With optB86b-vdW, we obtain for tetragonal Y₂InGe₂ [P4/mbm] a net magnetic moment μ of 0.00 μB per atom.

With DFT-r2SCAN, we obtain for monoclinic Ti₃Pd₄Zn₄ [C2/m] a modulus of rigidity of 42 GPa and an elastic modulus (E) of 115 GPa.

Calculations on tetragonal AgCuCdSnSe₄ [I4̄] with r2SCAN+rVV10 yield an energy above the lowest-energy combination of other phases of 10 meV per atom and a cohesive energy of 3.28 eV per atom.

With r2SCAN+rVV10, we obtain for zinc-blende CdSe an average volume per atom of 28.4 Å³/atom. In experiments on CdSe (P63mc), the volume is 28.05 Å³/atom (diffraction).

With DFT-r2SCAN, we obtain for tetragonal Zn₂OSe [I4̄2d] an average volume per atom of 16.4 Å³/atom.

Calculations on Cd2ZnSe3 [Cmc21] with DFT-r2SCAN yield an average volume per atom of 26.6 Å³/atom.

With DFT-r2SCAN, we obtain for the (112̄2) facet of hexagonal NbGeH [P6̄m2] a surface energy γ of 2.09 J/m².

With r2SCAN+rVV10, we obtain for orthorhombic HfRhZn [Cmcm] a ΔHf of -0.74 eV per atom.

With DFT-r2SCAN, we obtain for monoclinic LaY₃Sc₄O₁₂ [Pm] a net magnetic moment μ of 0.00 μB per atom.

With r2SCAN+rVV10, we obtain for stannite CuZn₂InSe₄ an average volume per atom of 23.3 Å³/atom.

With DFT-r2SCAN, we obtain for the (101) surface of LiCaAl3N4 [I41/a] (remark: may be polar) a surface energy γ of 2.02 J/m².

With DFT-r2SCAN, we obtain for Mg2InAsN4 [Pmn21] a κL along the highest-κ direction at 300 K (r2SCAN, BTE) of 40.35 W/mK.